When Al2InSc3N6 (space group C2, #5) is calculated with r²SCAN+rVV10, the formation energy per atom is -1.55 eV atom⁻¹.
We ran PBE on AlScYN3 (space group Imm2, #44) (remark: doubtful) and found that its average high-frequency dielectric constant is 9.129 and its long-wavelength index of refraction (isotropic average) is 3.021.
When TiTa3NbC5 (space group R3m) (-1% uniaxial strain along [0001]) is calculated with PBEsol, the volume per atom is 10.7 Å3/atom.
When Li2N2S3O3 (space group C2, #5) (-1% uniaxial strain along [100]) is calculated with LDA (remark: doubtful: the gap is so narrow that the bands may be inverted), the average electron effective mass is 1.04 mₑ.
We ran PBEsol on Ni3PdGe2Si2 (space group Pm, #6) (+2% biaxial strain in the (001) plane) and found that its electronic DOS in a window of about ±0.2 eV centered on the Fermi energy is 0.318 states/eV per atom.
When calcite-type aluminum orthoborate (space group R-3c, #167) (+3% biaxial strain in the (0001) plane, other dimensions held) is calculated with PBEsol, the static εr is 9.8.
When MoWS3Se (space group P3m1, #156) (+0.5% biaxial strain in the (0001) plane) is calculated with HSE06@PBE, the theoretical minimum vertical band gap is 2.199 eV.
We ran GFN1-xTB (tight binding) on HfTi3C2N2 (space group Pmm2) (-3% uniaxial strain along [010]) and found that its volume per atom is 9.8 Å3/atom.
When anti-Ruddlesden–Popper Ca4As2O is calculated with LDA, the volume per atom is 21.6 Å3/atom.
We ran HSE06@PBE on Cd2ZnSe3 (space group P3m1) (+0.75% biaxial strain in the (11-20) plane) and found that its theoretical VBM–CBM gap is 1.44 eV. Experiment gives unstrained Cd2ZnSe3 (alloy, P63mc) a band gap of 1.99 eV (295 K, photoluminescence).
We ran PBE on NiTiSi4 (space group Amm2, #38) and found that its volume per atom is 13.5 Å3/atom.
We ran PET-OMAD-S (machine-learned potential) on Al2CuRh (space group P4/mmm, #123) (-2% biaxial strain in the (001) plane) and found that its volume per atom is 12.9 Å3/atom.